Calculations on V4AlC3 MAX phase with DFT (PBEsol) yield an atomic volume of 10.2 Å3/atom. With DFT (PBE), we obtain for monoclinic In2GaAlSb4 in Cm, monoclinic an atomic volume of 33.2 Å3/atom. With DFT (PBEsol), we obtain for tetragonal Sr2FeVO6 in P4/mmm, tetragonal (at 16 GPa) an atomic volume of 10.2 Å3/atom. Calculations on rhombohedral SnPbSTe in R3m, rhombohedral (at 6 GPa) with rev-vdW-DF2 yield an atomic volume of 26.3 Å3/atom. Calculations on monoclinic IrPt2NiSi4 in Pm, monoclinic with r2SCAN meta-GGA yield an atomic volume of 14.1 Å3/atom. When W (Im-3m) is measured, the volume is 15.85 Å³/atom (298 K, diffraction). Calculations on cubic W in Fm-3m, cubic with SevenNet-l3i5 (machine-learned potential) yield an atomic volume of 16.6 Å3/atom. Calculations on orthorhombic Ga3PAs2 in Pmm2, orthorhombic (+3% biaxial strain in the (100) plane) with DFT (PBEsol) yield an atomic volume of 22.8 Å3/atom. Calculations on rhombohedral ordered Ge1.5Sn1.5N4 in R3, rhombohedral with PET-OMAD-S (machine-learned potential) yield an atomic volume of 13.1 Å3/atom. With DFT (PBEsol), we obtain for cubic NaLaHf2O6 in Fm-3m, cubic an atomic volume of 13.3 Å3/atom. When Rh (Fm-3m) is measured, the volume is 13.75 Å³/atom (diffraction). With DFT (PBEsol), we obtain for cubic Rh in Fm-3m, cubic an atomic volume of 13.5 Å3/atom. Calculations on orthorhombic CoPt2Ni in Cmmm, orthorhombic (+0.75% biaxial strain in the (100) plane) with PET-OMat-S (machine-learned potential) (remark: not the ground state) yield an atomic volume of 13.5 Å3/atom. Calculations on cubic SrMg in Pm-3m, cubic with PBE+D3 yield an atomic volume of 36.6 Å3/atom. Calculations on tetragonal ordered CdS0.5Te0.5 in P4/mmm, tetragonal with DFT (PBE) yield an atomic volume of 24.9 Å3/atom. With DFT-LDA, we obtain for BaHg2CTe in P3m1 an atomic volume of 25.0 Å3/atom. With DFT (PBE), we obtain for trigonal Ti3CN2 in P-3m1, trigonal an atomic volume of 9.8 Å3/atom. In experiments on unstrained Mg2Cu (Fddd), the volume is 18.22 Å³/atom (diffraction). With PET-MAD-S 1.6 (machine-learned potential), we obtain for hexagonal Mg2Cu in P6_222, hexagonal (-1% uniaxial strain along [1-100]) an atomic volume of 17.6 Å3/atom. In experiments on ZrC (Fm-3m) at ambient pressure, the volume is 12.98 Å³/atom (298 K, diffraction). With DFT-LDA, we obtain for B1 ZrC (at 10 GPa) an atomic volume of 12.0 Å3/atom. Calculations on LuDy2Fe4Ge4 in Immm with DFT (PBE) yield an atomic volume of 17.1 Å3/atom. Calculations on monoclinic AlGa7PAs7 in Cm, monoclinic with MACE-MPA-0 (machine-learned potential) yield an atomic volume of 23.3 Å3/atom. Calculations on rhombohedral In2GaAlP4 in R3m, rhombohedral with PBE+D3(BJ) yield an atomic volume of 23.0 Å3/atom. When Ge (Fd-3m) is measured, the volume is 22.64 Å³/atom (298 K, diffraction). Calculations on fcc Ge with PET-OMat-S (machine-learned potential) yield an atomic volume of 19.3 Å3/atom. Calculations on tetragonal In2NAs in P-4m2, tetragonal with DFT (PBEsol) yield an atomic volume of 21.1 Å3/atom. Experimentally, SiC (F-43m) has a volume of 10.35 Å³/atom (diffraction). With r2SCAN meta-GGA, we obtain for beta-SiC an atomic volume of 10.4 Å3/atom. Calculations on TiPtSi2 in Pmmm (-3.6% uniaxial strain along [010]) with DFT (PBEsol) yield an atomic volume of 14.0 Å3/atom. Calculations on tetragonal CeMo2CSi2 in P4/mmm, tetragonal with DFT (PBEsol) yield an atomic volume of 15.4 Å3/atom. As measured, unstrained BaTiO3 (P63/mmc) has a volume of 13.21 Å³/atom (296 K, diffraction). Calculations on hexagonal BaTiO3 in P63/mmc (-1% uniaxial strain along [0001]) with SevenNet-0+D3(BJ) (machine-learned potential) yield an atomic volume of 13.3 Å3/atom. Calculations on monoclinic Na4GeCS6 in Cm, monoclinic with DFT (PBE) yield an atomic volume of 24.4 Å3/atom. Calculations on orthorhombic ScTaZnAs in Pmmn, orthorhombic with PET-OMAD-S (machine-learned potential) yield an atomic volume of 18.2 Å3/atom. With rev-vdW-DF2, we obtain for trigonal Ga3B3N4As2 in P3m1, trigonal an atomic volume of 12.5 Å3/atom. Calculations on trigonal HfSnSSe3 in P3m1, trigonal with PET-OMAD-S+D3(BJ) (machine-learned potential) yield an atomic volume of 22.8 Å3/atom. Calculations on L12 AuAg3 in Pm-3m, cubic with DFT (PBE) yield an atomic volume of 17.9 Å3/atom. With DFT (PBEsol), we obtain for orthorhombic TiWSi4 in Amm2, orthorhombic (-3.6% biaxial strain in the (001) plane) an atomic volume of 13.5 Å3/atom.